NaMgAl6Te10 (P1) by r2SCAN+rVV10 => magnetization M 0.0 μ_B/atom
NaZr2N3 (P-3m1, No. 164), H_i by r2SCAN meta-GGA => effective volume of one added hydrogen atom 0.3 Å^3, ΔM_tot of the cell on adding one H atom 0.00 μB
Hg11Te12 (P-42m, No. 111) by r2SCAN+rVV10 => magnetization M 0.0 μ_B/atom
TmAgS2 (Pnma, No. 62) by HSE06 hybrid DFT (remark: without spin-orbit coupling) => hole Fermi surface complexity factor (HSE06) 1.0, smallest eigenvalue of the HSE06 hole effective mass tensor 0.50 m₀, mh* in the heaviest direction (HSE06) 1.56 m₀, smallest HSE06-calculated vertical energy distance from the hole band to the next band near the VB edge 0.14 eV, assured hole Fermi surface complexity factor (HSE06) 1.0, assured hole DOS mass mdh calculated with the HSE06 hybrid functional 0.78 m₀
YZrNi2(11-2) slab (P2_1/m, No. 11), non-spin-polarized by r2SCAN meta-GGA => specific surface energy 1.5 J/m2
Ni2Cu4Sn5 (C2/c, No. 15) by r2SCAN meta-GGA => formation energy -0.1 eV per atom
BiPtTe (P3m1) by r2SCAN meta-GGA => volume 27 Å^3/atom
Mg2TiSn2Se8 (P2_12_12_1, No. 19) by r2SCAN meta-GGA => magnetization M 0.0 μ_B/atom
Ti6RhGa (Pmna, No. 53), neutral V_Ga, μ_Ga at the Ga-rich limit by r2SCAN meta-GGA => defect formation energy 4.3 eV
Tl2GeS2 (P-3m1, No. 164) by vdW-DF3-opt2 => volume 26 Å^3/atom
Ge4V4Re2O25 (P-1) by r2SCAN+rVV10 => theoretical density 3.95 g/cm³, energy above the convex hull of competing phases 87 meV per atom, E_coh per atom 5.51 eV per atom
Cu17Al16Si4O42 (Cm, No. 8) by r2SCAN+U+rVV10 => calculated energy band gap 0.0 eV
ReRu2Ir(010) slab (Cmcm, No. 63) by r2SCAN meta-GGA => specific surface energy 3.2 J/m2
Zr5In7Ga5Sn3 (F222), (051) surface by r2SCAN meta-GGA => electron work function 4.1 eV
beta-rubidium oxalate by r2SCAN meta-GGA => volume 16 Å^3/atom; vs measured: volume = 16.09 Å³/atom (diffraction)
InSn2Te2Br (Cmcm) by r2SCAN+rVV10 => theoretical density 6.07 g/cm³, E_coh per atom 3.08 eV per atom, density of states at the Fermi level 0.017 per eV per atom
Cd6Zn(SH)S6Cl(010) slab (Cm, No. 8) by band alignment in G0W0 (on r2SCAN's bands) => G0W0 ionization potential 7.08 eV, electron affinity χ of the lowest-energy surface from G_0W_0 4.23 eV
Ta4PdPb (P4/nmm, No. 129) by r2SCAN+rVV10 => magnetization M 0.0 μ_B/atom
LiMg4Zn2AlO8(112) slab (I4/mmm, No. 139) by r2SCAN+rVV10 => specific surface energy 2.4 J/m2
Sr24RuSi8O7 (P-1, No. 2) by r2SCAN+rVV10 => K0 46 GPa
Sc3O4(023) slab (Cmcm, No. 63) by r2SCAN meta-GGA => electron work function 3.1 eV
Ni9AlSi2 (P-3m1) by r2SCAN meta-GGA => highest magnetic moment on any atom 0.21 μB, saturation magnetization 0.13 T, abs((N_↑ − N_↓)/(N_↑ + N_↓)) at EF 75 %, energy advantage of parallel spin alignment over the best alternative arrangement 7 meV per magnetic atom
CuMg2InTe4 (I-42m) by r2SCAN meta-GGA => shear modulus μ 17 GPa, tensile modulus 44 GPa
TlPa3O8 (P6_3/mmc, No. 194) by HSE06 hybrid DFT => calculated energy band gap 2.7 eV
Cu2S3 (C2, No. 5) by r2SCAN+rVV10 => theoretical density 4.67 g/cm³, energy above the convex hull of competing phases 163 meV per atom, E_coh per atom 3.58 eV per atom
(SF6)(F2) (C2/c, No. 15), (112)-oriented surface by r2SCAN meta-GGA => specific surface energy 0.0 J/m2
Sc3In3Se4S2 (Cmcm) by HSE06 hybrid DFT => calculated direct band gap 0.97 eV, calculated band gap with SOC 0.95 eV
Hf5TiC6(01-14) slab (P-3m1, No. 164) by r2SCAN meta-GGA (remark: on (01−14), N next to Hf, H to C) => adsorption energy ΔE_ads of NH3 dissociated into neighboring fragments, calculated with r2SCAN -0.58 eV
RbGaF3 (P4/nmm, No. 129) by DD-r2SCANH with spin-orbit coupling => lowest direct band-to-band transition energy minus band gap in DD-r2SCANH 0.35 eV
MnGe16MoSi6O48(1-10) slab (P1, No. 1) by r2SCAN meta-GGA (remark: may be polar) => specific surface energy 1.1 J/m2
NiAs-type titanium arsenide(10-10) slab by r2SCAN meta-GGA (remark: on (10−10), with the saddle 0.28 eV below the gas) => energy barrier for dissociating gaseous NH3 on the surface (r²SCAN) 0.00 eV
CaTbAlTe4 (Pnma, No. 62) by HSE06 hybrid DFT (remark: 4f levels left out) => calculated direct band gap 2.02 eV, calculated band gap with SOC 1.78 eV